Compound & Symmetry & Theory & Remark & V/N [Å³/atom] & experimental value \\
\hline
Nd₁₀OSe₁₄ & I4₁/acd, No. 142 & PBE & - & 26 & volume = 25.10 Å³/atom (293 K, diffraction) \\
Bi₃TeO₉B & P6₃, No. 173 & vdW-DF2 & - & 15 & volume = 13.97 Å³/atom (293 K, diffraction) \\
AlB2-type chromium diboride & P6/mmm, No. 191 & PET-OMATPES (a learned potential that was trained on r2SCAN), at its own relaxed structure and not DFT's & - & 8 & volume = 7.82 Å³/atom (diffraction) \\
Hg₃Tl₂Te₄ & C2/c, No. 15 & PBE0 & - & 35 & volume = 31.42 Å³/atom (293 K, diffraction) \\
hcp technetium & P6₃/mmc, No. 194 & r2SCANh & - & 14 & volume = 14.30 Å³/atom (diffraction) \\
Ruddlesden-Popper strontium orthotitanate & I4/mmm, No. 139 & PET-OMATPES (a learned potential that was trained on r2SCAN), at its own relaxed structure and not DFT's & - & 14 & volume = 13.58 Å³/atom (diffraction) \\
spinel manganese ferrite & Fd3̄m, No. 227 & vdW-DF3-opt2 & - & 10 & volume = 10.96 Å³/atom (diffraction) \\
LiSrAlF6 & P-31c & PBE & - & 13 & - \\
half-Heusler lithium zinc nitride & - & revPBE+D3 & - & 9 & volume = 9.67 Å³/atom (diffraction) \\
LiH & Fm-3m & PET-MAD (a learned potential that was trained on r2SCAN), at its own relaxed structure and not DFT's & - & 8 & volume = 8.45 Å³/atom (diffraction) \\
HgIn2Se4 & I-4 & RPBE & - & 33 & volume = 28.00 Å³/atom (diffraction) \\
1:2 ordered perovskite barium magnesium tantalate & - & LAK & - & 14 & volume = 13.65 Å³/atom (diffraction) \\
spinel Rh₂CuS₄ & - & r2SCAN & - & 17 & volume = 16.76 Å³/atom (diffraction) \\
lanthanum copper oxytelluride & P4/nmm, No. 129 & r2SCAN+D4 & - & 20 & - \\
BiAgP₂Se₆ & R3̄, No. 148 & RPBE & it relaxed far from the starting structure & 36 & volume = 25.30 Å³/atom (293 K, diffraction) \\
antifluorite potassium sulfide & - & r2SCAN+D4 & - & 34 & volume = 33.65 Å³/atom (diffraction) \\